{"compound": "rhombohedral AlSbO3", "space_group": "#160", "method": "r2SCAN", "volume [Å³ per atom]": 11.4}
{"compound": "tetragonal Cu2CdGeSe4", "method": "HSE06", "volume [Å³ per atom]": 23.4}
{"compound": "Zr3Al3C5", "space_group": "P63/mmc", "method": "PBEsol", "magnetic moment [μB per atom]": 0.00}
{"compound": "Sr3Zr2O7", "space_group": "I4/mmm", "method": "DD-r2SCANH with spin-orbit coupling", "calculated band gap [eV]": 5.90}
{"compound": "tetragonal Mn6FeSnN2", "space_group": "#123", "method": "r2SCAN", "formation energy [eV per atom]": -0.29}
{"compound": "monoclinic Mg4ThTi5O16", "space_group": "#8", "method": "r2SCANh", "calculated band gap [eV]": 3.22}
{"compound": "rhombohedral Zr2FeCo3", "space_group": "#166", "method": "r2SCAN", "mean energy of a set of vacancies [eV]": 1.90}
{"compound": "hexagonal PmI3", "space_group": "#194", "method": "r2SCAN+rVV10", "remark": "4f moments left out", "magnetic moment [μB per atom]": 0.00}
{"compound": "YRh3As2", "space_group": "C2/m", "method": "r2SCAN", "shear modulus [GPa]": 68, "Young's modulus [GPa]": 181}
{"compound": "Chevrel-phase Mo3Se4", "expt.": "band gap = 0 eV (Chevrel phase, a metal, no gap)", "method": "HSE06", "calculated band gap [eV]": 0.00}
{"compound": "orthorhombic VW12Mo11O48", "space_group": "#65", "method": "r2SCAN+U", "volume [Å³ per atom]": 11.7}
{"compound": "orthorhombic MnFeSiO4", "space_group": "#62", "method": "r2SCAN+U", "formation energy [eV per atom]": -2.37}
{"compound": "cubic Ba3Nb4O12", "space_group": "#229", "method": "HSE06 (on a learned potential's structures, which DFT didn't relax again where its forces were small, with any size correction from that potential's own relaxations, and in HSE06's lattice)", "migration barrier for interstitial Cu along the easiest path, by HSE06 [eV]": 4.182}
{"compound": "tetragonal ScMn2Pt9", "space_group": "#123", "method": "r2SCAN", "calculated band gap [eV]": 0.00}
{"compound": "Ta4NbRe3", "space_group": "Pmmm", "method": "revTPSS", "density [g/cm³]": 17.55, "states at Fermi level [per eV per atom]": 0.40}
{"compound": "orthorhombic Ca2Al2O5", "space_group": "#46", "method": "HSE06", "calculated least direct gap [eV]": 5.33}
{"compound": "monoclinic Ba4CaSn11O16", "space_group": "#6", "system": "(001) surface plane", "method": "r2SCAN", "surface energy [J/m²]": 0.39}
{"compound": "4H-SiC", "system": "Pt incorporated on the Si sublattice", "method": "the study of a defect (r2SCAN, against HSE06's band edges)", "defect's formation energy in mid-gap, under the growth that favours it [eV]": 5.63, "defect's formation energy in mid-gap on its cheapest site, under the growth that favours it [eV]": 5.63}
{"compound": "Zr2ON2", "space_group": "C2/m", "method": "r2SCAN+rVV10", "volume [Å³ per atom]": 12.1}
{"compound": "monoclinic V2P3O10", "space_group": "#11", "method": "r2SCAN+rVV10", "shear modulus [GPa]": 59, "Young's modulus [GPa]": 154}
{"compound": "alpha-Na2CO3", "expt.": "Na2CO3 (C2/m): volume = 11.56 Å³/atom (295 K, diffraction)", "method": "r2SCAN+rVV10", "volume [Å³ per atom]": 11.8}
{"compound": "defect chalcopyrite HgGa2S4", "space_group": "I-4", "method": "r2SCAN+rVV10", "formation energy [eV per atom]": -0.68}
{"compound": "MnRuAs2", "space_group": "P21/m", "system": "neutral Mn vacancy", "method": "r2SCAN", "change of the net moment by a vacancy [μB]": 4.15}
{"compound": "rhombohedral Y2Rh3Al", "space_group": "#166", "system": "(11-23) surface plane", "method": "r2SCAN+rVV10", "work function [eV]": 3.73}